Simulation summary

Au5Pd3 (#99) | EAM (force field) | volume: 16.1 Å³ per atom
Cu3In2AlO6 (P-3m1) | GGA-PBEsol | volume: 12.4 Å³ per atom
Ti2Zr2HfN5 (#166), uniaxial [0001] strain of -2% | PET-OMAD-S (machine-learned potential) | volume: 10.6 Å³ per atom
Ag6STeI2 (#5) | GGA-PBE | volume: 26.9 Å³ per atom
Gd2O3 (#12) | GGA-PBE | volume: 14.5 Å³ per atom; vs experiment: Gd2O3 (Ia-3): volume = 15.70 Å³/atom (diffraction)
ordered W0.5Mo0.5N (#156) | GGA-PBEsol | volume: 9.9 Å³ per atom
ordered Sc0.75Al0.25N (#47) | PET-MAD-S 1.6 (machine-learned potential) | volume: 10.6 Å³ per atom
NiCo2Se4 (Fd-3m) | r²SCAN | volume: 16.9 Å³ per atom
ScGaN2 (R-3m) | LAK | volume: 10.7 Å³ per atom
Ga2Sc2YN5 (#166) | GGA-PBEsol | volume: 11.0 Å³ per atom
AlGaIn2S6 (#146) | GGA-PBE | volume: 20.4 Å³ per atom
Cr2O3 (R-3c), +2% biaxial strain in the (10-10) plane | GGA-PBEsol | volume: 9.5 Å³ per atom; vs experiment: unstrained Cr2O3 (R-3c): volume = 9.64 Å³/atom (diffraction)
PbSi3C2Ge2 (P3m1) | GFN1-xTB (tight binding) | volume: 18.1 Å³ per atom
ZrWGa6 (C2/m) | MACE-MPA-0 (machine-learned potential) | volume: 16.1 Å³ per atom
Mo (Im-3m), +1.2% uniaxial strain along [111] | GGA-PBE | volume: 15.9 Å³ per atom; vs experiment: unstrained Mo (Im-3m): volume = 15.59 Å³/atom (diffraction)
W3Nb3PtAg (Pmmm) | GGA-PBEsol | volume: 16.3 Å³ per atom
ordered LiCl0.8Br0.2 (#71), under 10 GPa | PET-OMAD-S (machine-learned potential) | volume: 14.0 Å³ per atom
TiSrO3 (#74) | GGA-PBEsol | volume: 11.8 Å³ per atom; vs experiment: TiSrO3 (Pm-3m): volume = 11.91 Å³/atom (diffraction)
CsScNb2O7 (P4/mmm) | GGA-PBEsol | volume: 14.8 Å³ per atom
ordered Sc0.75In0.25N (#221), under 10 GPa | r²SCAN | volume: 11.2 Å³ per atom
MnPt6Ni5 (P4/mmm) | GGA-PBE | volume: 13.6 Å³ per atom
TaAlCSi (#160) | GGA-PBEsol | volume: 13.0 Å³ per atom
AlGa3Zn2O8 (#166) | MACE-MPA-0 (machine-learned potential) | volume: 10.6 Å³ per atom
Bi2Mg2Ca (#164), uniaxial [0001] strain of +3% | PET-MAD-S 1.6 (machine-learned potential) | volume: 31.0 Å³ per atom; vs experiment: unstrained Bi2Mg2Ca (P-3m1): volume = 29.57 Å³/atom (173 K, diffraction)